1. Sr4Ag3Ga (space group Pmm2, orthorhombic), in the unit cell of Sr4Zn3Ga: HISS electronic density of states near the Fermi level (within about 0.2 eV) 0.582 states/eV per atom
2. Cu4Si (space group I4/m, tetragonal), +1% strain applied along the [110] axis: DFT-LDA electronic density of states near the Fermi level (within about 0.2 eV) 0.255 states/eV per atom
3. Hf2Mo3N4 (space group P-3m1, trigonal): GGA-PBEsol electronic density of states near the Fermi level (within about 0.2 eV) 0.450 states/eV per atom
4. CoNi (space group R-3m, rhombohedral), P = 9 GPa: vdW-DF2 electronic density of states near the Fermi level (within about 0.2 eV) 1.019 states/eV per atom, mean Fermi velocity ⟨vF⟩ 3.611 10⁵ m/s, spin polarisation near the Fermi level -71.79 %, largest local magnetic moment (spin contribution) 1.617 μB [lab value: CoNi (alloy, Fm-3m) at ambient pressure: ordered moment = 1.8 μB (for Co, neutron diffuse scattering)]
5. ordered Sn0.5Ge0.5 (space group Amm2, orthorhombic): rSCAN electronic density of states near the Fermi level (within about 0.2 eV) 0.363 states/eV per atom
6. Ti3Cr5 (space group Im-3m): MN15-L (remark: doubtful) electronic density of states near the Fermi level (within about 0.2 eV) 0.816 states/eV per atom, spin polarisation near the Fermi level -82.10 %, largest local magnetic moment (spin contribution) 3.163 μB
7. LaIr2Zn2 (space group I4/mmm), +5.4% shear strain between [100] and [001]: GGA-PBEsol electronic density of states near the Fermi level (within about 0.2 eV) 0.473 states/eV per atom, strain energy per atom 2.871 meV/atom, tangential stress 0.971 GPa
8. Nb2MnFeIr2Al2 (space group P-4m2, tetragonal), +1.5% biaxial strain parallel to (001), zero out-of-plane strain: DFT-LDA electronic density of states near the Fermi level (within about 0.2 eV) 0.311 states/eV per atom, spin polarisation near the Fermi level 64.38 %, largest local magnetic moment (spin contribution) 1.102 μB, strain energy per atom 10.22 meV/atom, mean in-plane stress (negative in compression) 7.689 GPa
9. Ta5Re3 (space group P4/mmm, tetragonal): WC electronic density of states near the Fermi level (within about 0.2 eV) 0.330 states/eV per atom
10. MoC2 (space group P6/mmm, hexagonal), in the unit cell of MoB2: GGA-PBEsol electronic density of states near the Fermi level (within about 0.2 eV) 0.683 states/eV per atom, mean Fermi velocity ⟨vF⟩ 6.112 10⁵ m/s
11. Lu3Co2Zn (space group P4/mmm, tetragonal), in the unit cell of Y3Co2Zn: LDA+U electronic density of states near the Fermi level (within about 0.2 eV) 0.755 states/eV per atom, largest local magnetic moment (spin contribution) 0.000 μB
12. SnPt2STe4Se (space group Cm, monoclinic), shear strain of +1.5% between the [001] and [010] directions: HISS electronic density of states near the Fermi level (within about 0.2 eV) 0.072 states/eV per atom
13. YNi2P2 (space group Fddd): HSE electronic density of states near the Fermi level (within about 0.2 eV) 0.258 states/eV per atom
14. VTe2 (space group P63mc, hexagonal): SOGGA11 electronic density of states near the Fermi level (within about 0.2 eV) 0.897 states/eV per atom, spin polarisation near the Fermi level 0.14 %, largest local magnetic moment (spin contribution) 0.230 μB
15. AlB2 (space group P6/mmm, hexagonal): DFT-LDA electronic density of states near the Fermi level (within about 0.2 eV) 0.122 states/eV per atom
16. A15 Nb3Si, biaxially strained by +1.2% in the (111) plane: GGA-PBEsol electronic density of states near the Fermi level (within about 0.2 eV) 1.320 states/eV per atom, strain energy per atom 3.975 meV/atom, mean in-plane stress (negative in compression) 3.329 GPa
17. TiPtTe4 (space group P2/m, monoclinic), P = 1.5 GPa: r2SCAN+D3(BJ) electronic density of states near the Fermi level (within about 0.2 eV) 0.511 states/eV per atom
18. BaRu2AsP (space group I4mm, tetragonal): r²SCAN electronic density of states near the Fermi level (within about 0.2 eV) 0.338 states/eV per atom, G_VRH 47.20 GPa, Young's modulus (Voigt–Reuss–Hill average) 120.7 GPa, elastic constant C11 191.3 GPa, elastic constant C12 81.95 GPa, elastic constant C13 57.25 GPa
19. A15 V3Au (space group Pm-3n), +1.5% biaxial strain in the (111) plane: MS-PBEl electronic density of states near the Fermi level (within about 0.2 eV) 1.571 states/eV per atom, strain energy per atom 1.303 meV/atom, mean in-plane stress (negative in compression) 2.979 GPa
20. Mn3Co4Si (space group I4/mmm, tetragonal): GGA-PBEsol electronic density of states near the Fermi level (within about 0.2 eV) 0.564 states/eV per atom, spin polarisation near the Fermi level 94.58 %, largest local magnetic moment (spin contribution) 2.840 μB, magnetocrystalline anisotropy energy (positive for an easy axis) 0.007 meV/atom, magneto-crystalline anisotropy energy (MAE) per volume (positive values favour an easy axis) 0.105 MJ/m³, local orbital moment on the most magnetic species 0.012 μB
21. Ir3Fe3Cu2 (space group Cmmm), -3.6% biaxial strain in the (001) plane, other dimensions held: GGA-PBEsol electronic density of states near the Fermi level (within about 0.2 eV) 0.922 states/eV per atom, spin polarisation near the Fermi level -4.28 %, largest local magnetic moment (spin contribution) 2.345 μB, strain energy per atom 60.72 meV/atom, mean in-plane stress (negative in compression) -23.99 GPa
22. NiAgPd2Sn2 (space group P3m1, trigonal): GGA-PBEsol electronic density of states near the Fermi level (within about 0.2 eV) 0.332 states/eV per atom
23. Pb4Ge3Sn (space group Cmm2): TASK electronic density of states near the Fermi level (within about 0.2 eV) 0.193 states/eV per atom
24. FeTaTe3 (space group P21/m), spins ferromagnetic: r2SCAN+D3(BJ) electronic density of states near the Fermi level (within about 0.2 eV) 0.510 states/eV per atom, spin polarisation near the Fermi level -23.54 %, largest local magnetic moment (spin contribution) 2.573 μB